{"compound": "BaMgB₂O₅", "space_group": "C2, no. 5", "system": "+0.5% biaxial strain parallel to (100)", "method": "r2SCAN+D3(BJ)", "E(ε) − E(0) [meV/atom]": 0.231, "average of the two in-plane principal stresses (tension taken as positive) [GPa]": 0.571}
{"compound": "ZnIn2GeN4", "space_group": "I-42m", "method": "r2SCAN+rVV10+SOC", "calculated Eg (direct) [eV]": 0.770}
{"compound": "Hf₂Mn₃Fe", "space_group": "R-3m, no. 166", "system": "+1% [0001] uniaxial strain", "method": "GGA-PBEsol", "near-Fermi-level density of states (DOS, window half-width ≈ 0.2 eV) [states/eV per atom]": 0.947, "spin polarisation in the vicinity of the Fermi level [%]": 4.47, "largest atomic spin magnetic moment [μB]": 1.510, "E(ε) − E(0) [meV/atom]": 1.011, "tension-positive uniaxial stress [GPa]": 2.361}
{"compound": "NbRu₂Al", "space_group": "Fm-3m, no. 225", "system": "+1.5% biaxial strain parallel to (001)", "method": "rev-vdW-DF2", "V/N [A^3/atom]": 15, "lab value": "unstrained NbRu2Al (Fm-3m): volume 14.43 Å³/atom (diffraction)"}
{"compound": "MoSSe", "space_group": "Cm, no. 8", "system": "(100) biaxial strain, ε∥ = +2.25%, ε⊥ = 0", "method": "r2SCAN+D3(BJ)", "E(ε) − E(0) [meV/atom]": 15.19, "average of the two in-plane principal stresses (tension taken as positive) [GPa]": 5.396}
{"compound": "LaPdSi", "space_group": "P-6m2, no. 187", "method": "HISS+SOC", "V/N [A^3/atom]": 22}
{"compound": "Ba₂Ca₆ZnAg₃", "space_group": "I4mm, no. 107", "method": "GGA-PBEsol", "compression modulus [GPa]": 24}
{"compound": "MgLaCu₂", "space_group": "Fm-3m, no. 225", "system": "+1.2% biaxial strain parallel to (111)", "method": "r2SCAN+SOC", "V/N [A^3/atom]": 20}
{"compound": "HfSn₃O₈", "space_group": "P-4m2, no. 115", "system": "-0.5% [001] uniaxial strain", "method": "r2SCAN meta-GGA", "remark": "without LO-TO splitting", "highest optical phonon frequency at Γ [1/cm]": 759}
{"compound": "VNO₂F₆", "space_group": "Cmmm, no. 65", "system": "1 GPa", "method": "DSH", "calculated Eg [eV]": 8.1}
{"compound": "KTlS", "space_group": "P3m1, no. 156", "method": "PET-OMat-S (machine-learned potential)", "C44 [GPa]": 5.33, "polycrystalline Poisson's ratio ν (Hill average)": 0.279, "polycrystalline longitudinal sound velocity [km s⁻¹]": 2.106, "polycrystalline shear wave velocity [km s⁻¹]": 1.166, "Debye temperature derived from elastic moduli [K]": 119.5}
{"compound": "ScAu₄", "space_group": "I4/m, no. 87", "system": "+2.4% [110] uniaxial strain", "method": "HSE06 hybrid DFT", "wavenumber of the lowest-lying optical phonon at the Brillouin zone centre (negative if imaginary) [1/cm]": 72.26}